Calculated properties

DFT (PBEsol) run on Ba₂Pt₃Zn₆ (space group P-62m, no. 189) finished: C33 = 75.28 GPa, C44 = 18.84 GPa, Poisson's ratio νH in the Hill approximation = 0.340, vL (polycrystal) = 3.150 km s⁻¹, polycrystalline transverse sound velocity = 1.552 km s⁻¹, Debye temperature from elastic constants = 190.5 K
OFR2 run on CuAgHPS₄ (space group P1, no. 1) finished: volume = 17.8 Å3/atom
HSE06 hybrid DFT run on CaO₃, thin film exposing the (010) face, ~9 Å thick, outermost O replaced by Se finished: valence band maximum below the vacuum level = 6.58 eV
HSE06 hybrid DFT run on Au₈Zn₂Sn (space group C2/m, no. 12), (100) face, thickness t = 21.2 Å finished: work function = 4.82 eV
AM05 run on B2 rhodium aluminide, ruthenium-for-aluminum substitution, 12.5% Ru doping (remark: doubtful: the run may have ended in a false, metastable or unconverged electronic or spin state) finished: near-Fermi-level density of states (DOS, window half-width ≈ 0.4 eV) = 0.707 states/eV per atom, total spin moment ms of the cell = 0.000 μ_B, largest local spin magnetic moment μ_spin = 0.000 μ_B
DFT (PBEsol) run on B4AlSb3As2 (space group Imm2) finished: near-Fermi-level density of states (DOS, window half-width ≈ 0.4 eV) = 0.118 states/eV per atom
r2SCAN meta-GGA run on ilmenite nickel titanium trioxide finished: volume = 10.0 Å3/atom; vs lab value: volume = 10.08 Å³/atom (diffraction)
BEEF-vdW run on Ba₃Sr₃Mg₃Zn₂HgN₃ (space group Pmmm, no. 47) finished: near-Fermi-level density of states (DOS, window half-width ≈ 0.4 eV) = 0.670 states/eV per atom, energy of mixing ΔE_mix (reference states: BaSrMgZnN and BaSrMgHgN, both in space group Pmmm) = -0.955 meV atom⁻¹